formula; space group; case; functional; remark; result; measured
Ca3SnSe4; P4/mmm, No. 123; 2 GPa; DFT-HSE06; -; calculated bandgap 0.61 eV; -
Ru2Al3; I4/mmm, No. 139; [100], [001] shear strain component = +3.38%; DFT-HSE06; without LO-TO splitting; highest Γ-point phonon frequency 423 cm^-1; -
Ge; R-3m; -; HSEsol; doubtful; V/N 18.5 Å³ per atom; Ge (Fd-3m): volume = 22.64 Å³/atom (298 K, diffraction)
LaTlS2; R3m, No. 160; -; PET-OMAD-S (machine-learned potential); -; "polycrystalline shear modulus in the Voigt-Reuss-Hill approximation 13.28 GPa; Young's modulus (Voigt–Reuss–Hill average) 36.32 GPa; elastic constant C11 62.75 GPa; elastic constant C12 40.51 GPa; elastic constant C13 34.40 GPa; elastic constant C33 65.36 GPa"; -
AlInGa4PAs5; Pmm2, No. 25; -; DFT-HSE06; -; average nearest-neighbor distance around Al (CN = 4) 2.472 Å; -
Mn2InP2; Cmmm, No. 65; -; PBEsol+DMFT; not the ground state; "max. long-lived d moment (PM state) 1.223 μB; max. instantaneous d moment 2.241 μB; mass enhancement factor 2.491"; -
B4PAs2Sb; R3m, No. 160; (11-20) in-plane biaxial strain of -0.5%; DFT-r2SCAN; -; V/N 14.1 Å³ per atom; -
AgCuCdSiTe4; I-4, No. 82; (110) biaxial strain, ε_∥ = +2%, ε_⊥ = 0; DFT-HSE06; -; "calculated E_g (direct) 1.006 eV; strain-induced change in total energy 7.508 meV/atom; average in-plane normal stress (+ tensile, − compressive) 1.926 GPa"; -
KInW2O8 (potassium indium double tungstate); P-3m1, No. 164; -; PET-OMat-S (machine-learned potential); -; "polycrystalline shear modulus in the Voigt-Reuss-Hill approximation 17.31 GPa; Young's modulus (Voigt–Reuss–Hill average) 43.66 GPa; elastic constant C11 81.76 GPa; elastic constant C12 36.46 GPa; elastic constant C13 12.63 GPa; elastic constant C33 30.67 GPa"; -
Sc2RhZn; P4/mmm, No. 123; -; DFT-HSE06; doubtful; avg. Fermi velocity v_F 5.918 10⁵ m/s; -
ErFe2Si2; I4/mmm, No. 139; (001) in-plane biaxial strain of +2%; DFT-PBEsol; doubtful; "electronic DOS in a window of about ±0.2 eV centered on the Fermi energy 2.145 states/eV per atom; strain-induced change in total energy -12.40 meV/atom"; -
PtS2 (platinum(IV) sulfide); P63mc, No. 186; -; r2SCAN+D3(BJ); -; "directionally averaged lattice thermal conductivity κ_L at 300 K 99.17 W/m·K; phonon thermal conductivity perpendicular to the c-axis at 300 K 147.0 W/m·K; c-axis κ_lat at 300 K 3.547 W/m·K; mean phonon thermal conductivity κ_ph at 300 K, excluding phonon-isotope scattering 104.3 W/m·K"; PtS2 (P-3m1): thermal conductivity = 85.6 W/(m K) (film, 4 nm, in the basal plane, 295 K, optothermal Raman)
LaPtSbO6; P312, No. 149; (0001) in-plane biaxial strain of -0.8%; r2SCAN+D3(BJ)-ATM; -; "mean clamped-ion dielectric constant 4.496; directionally averaged long-wavelength refractive index 2.120; birefringence (n_e − n_o) -0.192"; -
Sr2SbBr; R-3m, No. 166; -; r2SCAN+D3(BJ); -; "mean clamped-ion dielectric constant 5.570; directionally averaged long-wavelength refractive index 2.360"; -
ordered Sr0.5Ca0.5O; P4/nmm, No. 129; m/n superlattice, m = 2, n = 2; revTPSS; -; E_f -2.86 eV/atom; -
gamma-cuprous iodide; -; -; DFT (LDA); -; calculated E_g (direct) 1.261 eV; band gap = 2.95 eV (sphalerite, 298 K, direct)
RaS2; C2/c, No. 15; -; HISS; -; Debye temperature from elastic constants 174.2 K; -
BaNiRhP2; I-4m2, No. 119; -; MACE-MPA-0 (machine-learned potential); -; "elastic constant C44 32.72 GPa; ν_H 0.285; polycrystalline longitudinal elastic wave velocity v_l 4.313 km/s; polycrystalline shear wave velocity 2.366 km/s; Debye temperature from elastic constants 291.0 K"; -
MgCd4SeTe4; Imm2, No. 44; -; DFT (LDA); -; V/N 31.9 Å³ per atom; -
Ga5AlN6; Cmmm, No. 65; (001) in-plane biaxial strain of -1%; MS-B86bl; -; "strain-induced change in total energy 2.330 meV/atom; average in-plane normal stress (+ tensile, − compressive) -3.866 GPa"; -
SnVAsO6; P312, No. 149; -; r2SCAN+SOC; not the ground state; "electronic DOS in a window of about ±0.2 eV centered on the Fermi energy 0.202 states/eV per atom; largest single-site spin moment (m_max) 1.743 μB; maximum absolute site-resolved orbital moment m_orb 0.022 μB"; -
CsBaN3O6; R3; on the lattice of CsCaN3O6; DFT-r2SCAN; without LO-TO splitting; highest Γ-point phonon frequency 1401 cm^-1; -
cubic Na3Sb; Fm-3m; -; DFT-HSE06; -; calculated bandgap 1.03 eV; Na3Sb (hexagonal, Na3As type, P63/mmc): band gap = 1.1 eV (n-type)
trigonal GST147; -; under uniaxial strain of +0.75% in the [11-20] direction; rVV10; without LO-TO splitting; highest Γ-point phonon frequency 158 cm^-1; -
NiAs-type titanium(II) sulfide; -; [11-20], [1-100] shear strain component = +4.5%; DFT-PBEsol; -; lowest zone-center optical phonon frequency (negative if imaginary) 249.2 cm^-1; -
RuO2; P42/mnm; +2% biaxial strain in the (110) plane; DFT-HSE06; -; electronic DOS in a window of about ±0.2 eV centered on the Fermi energy 0.193 states/eV per atom; -
NaHf2N3; P-3m1, No. 164; (0001) biaxial strain, ε_∥ = +1%, ε_⊥ = 0; PET-MAD-S 1.6 (machine-learned potential); -; "strain-induced change in total energy 3.788 meV/atom; average in-plane normal stress (+ tensile, − compressive) 4.809 GPa"; -
RbAgSeTe2; C2/c, No. 15; -; DFT-PBEsol; -; Debye temperature from elastic constants 123.1 K; -
Cu2ZrAs2; P-3m1, No. 164; -; DFT-HSE06; -; E_f -0.62 eV/atom; -
Cd4HgSTe4; R3m, No. 160; -; DFT-HSE06; doubtful: it includes the strain energy of another functional's geometry; E_f -0.54 eV/atom; -
Cd4S3O; P-43m, No. 215; -; r2SCAN+rVV10; -; electron effective mass m* 0.11 m_0; -
Ca5VO6; C2/m; +1% uniaxial strain along [010]; DFT-PBEsol; not the ground state; V/N 12.8 Å³ per atom; -